Computed values

- La3Rh2Pt7 [C2/m], neutral Rh interstitial, 36-atom cell, from the pure elements: PET-OMat-S (machine-learned potential) formation energy E_f 1.99 eV
- ZrSe₂ (zirconium(IV) selenide) [P6₃mc, hexagonal], 2D sheet, 2-layer-thick film: r2SCAN+D3(BJ) (remark: doubtful) IP 5.98 eV [experimental value: ZrSe2 (P-3m1): ionisation energy 6.12 eV (single crystal, (001) face, photoemission)]
- MnAsSe2S2 [P-1]: rev-vdW-DF2 magnetization M 0.37 μ_B/atom
- Pd₃Au₇ [C2/m, monoclinic]: EAM (force field) arithmetic mean of the Voigt and Reuss shear moduli 34.18 GPa, isotropic Young's modulus in the Voigt–Reuss–Hill (VRH) scheme 96.24 GPa, Hill-averaged Poisson ratio 0.408
- AlGa₂S₃ [Cm, monoclinic]: r2SCAN+D3(BJ) mass density 3.341 g/cm3, mean nearest-neighbor separation 2.311 Å, unit cell dimension a 16.05 Å, unit-cell edge length b 3.570 Å, lattice parameter c 9.381 Å, β (conventional cell) 103.9 degrees
- CaCo₂SiGe [I4mm, tetragonal]: r2SCAN DOS near E_F (about ±0.4 eV) 0.440 states/eV per atom
- Ti₂Ta₄Nb(010) [P-1, triclinic], 18.3 Å thin film: PET-MAD-S 1.6 (machine-learned potential) surface energy γ 2.55 J/m²
- Hf3Ti2C2N3 [Imm2]: PET-OMat-S (machine-learned potential) compression modulus 244 GPa
- LaAuS₂(001) [Pmma, orthorhombic], 11.5 Å thin film: HSE06 computed direct band gap 1.596 eV
- PtTe [R-3m, rhombohedral], I incorporated on the Te sublattice (ITe), site fraction 1/26: r2SCAN+D3(BJ) unit cell dimension a 3.958 Å, lattice parameter c 20.26 Å, ⟨d⟩ from the doped site to its 3 NNs 2.675 Å, volume change per atom 0.367 %
- K₂NaInI₄ [P2/m, monoclinic], Br incorporated on the I sublattice (BrI) (next to 1 In, 3 K and 2 Na), 6.25% Br doping: r2SCAN0+SOC computed widest DOS gap near the Fermi level E_F 4.256 eV, computed energy separation between the highest filled and lowest empty states 4.256 eV
- Ca₃Mg₂Al₇, thin (100)-oriented layer, ~14 Å thick, indexed on the ordered crystal's axes, outermost Al replaced by Sn: PBEsol mean nearest-neighbor separation 2.889 Å
- Co₃Cu [R-3m, rhombohedral]: HISS DOS near E_F (about ±0.2 eV) 0.270 states/eV per atom, DOS spin polarization near E_F -30.10 %, maximum local spin moment 2.072 μB
- ScZn₂ [P6₃/mmc, hexagonal]: HSE06 enthalpy of formation -0.35 eV atom⁻¹
- LaRhNiP₂ [Cmme, orthorhombic], Co incorporated on the Ni sublattice (CoNi), site fraction 1/6: TM DOS near E_F (about ±0.4 eV) 0.467 states/eV per atom
- ZrNi₅Al₄(110) [P4/mmm, tetragonal], 6.1 Å thin film: r2SCAN+rVV10 DOS near E_F (about ±0.2 eV) 0.533 states/eV per atom
- NaLiZnTe₂(11-20) [P3m1, trigonal], 13.3 Å thin film: r2SCAN+SOC EA 3.02 eV
- AgHg₂TlS₄ [I-42m, tetragonal], Pb incorporated on the Ag sublattice (PbAg), site fraction 1/4: HSE06 computed widest DOS gap near the Fermi level E_F 0.466 eV, computed energy separation between the highest filled and lowest empty states 0.000 eV
- MgPbSnSe₃(11-20) [P3m1, trigonal], 4.1 Å thin film: r2SCAN computed direct band gap 2.411 eV
- Ni₅InTe [P4/mmm, tetragonal], neutral In-site vacancy (VIn), 28 atoms per supercell, pure elements as reference: LDA (remark: doubtful: it includes the strain energy of another functional's geometry) formation energy E_f 3.12 eV
- InAl₂NP₂(100) [Imm2, orthorhombic], 3.8 Å thin film: r2SCAN+D4 surface energy γ 0.86 J/m²
- SnGe2Si5 [Pm], P substituting for Ge (next to 3 Si and 1 Sn), 1 in 8: GAM computed widest DOS gap near the Fermi level E_F 0.423 eV, computed energy separation between the highest filled and lowest empty states 0.000 eV
- MgZnS₂ [I-42d, tetragonal]: HSE06 atomic volume 21.3 Å³ per atom
- La6In2Al [P-62m], (10-10) surface, 7.3 Å film: r2SCAN+SOC DOS near E_F (about ±0.2 eV) 1.453 states/eV per atom
- Zr4GaSnC2 [P-6m2], neutral Sn-on-Ga antisite, 32-atom cell: r2SCAN largest displacement of a host atom 0.042 Å
- TiAl2 [Cmmm], Si substituting for Al (site 1 of 3), 1 in 24: r2SCAN DOS near E_F (about ±0.4 eV) 0.427 states/eV per atom
- Ba₂Nb₅O₉ [P4/mmm, tetragonal], Rb incorporated on the Ba sublattice (RbBa), site fraction 1/4: r2SCAN DOS near E_F (about ±0.4 eV) 0.181 states/eV per atom
- TiCr₂, thin (10-10)-oriented layer, thickness ~8 Å, Mn replacing the outermost Cr atoms: r2SCAN (remark: doubtful) DOS near E_F (about ±0.2 eV) 0.988 states/eV per atom, DOS spin polarization near E_F 1.51 %, maximum local spin moment 3.386 μB
- Ti₃AuN [Pm-3m, cubic], neutral N-site vacancy (VN), 35-atom supercell: r2SCAN DOS near E_F (about ±0.4 eV) 0.708 states/eV per atom, DOS spin polarization near E_F 27.47 %, net spin magnetization integrated over the cell 8.241 μB, maximum local spin moment 0.683 μB
- Ta₂Mo₃S₁₀ [Cm, monoclinic]: rVV10 enthalpy of formation -1.04 eV atom⁻¹
- Pd₅Ni₂(100) [I4/mmm, tetragonal], 4.0 Å thin film: LDA DOS near E_F (about ±0.2 eV) 2.012 states/eV per atom, DOS spin polarization near E_F -43.50 %, maximum local spin moment 0.932 μB
- Ga2Te4Se [C2/m]: r2SCAN+D3(BJ) compression modulus 21 GPa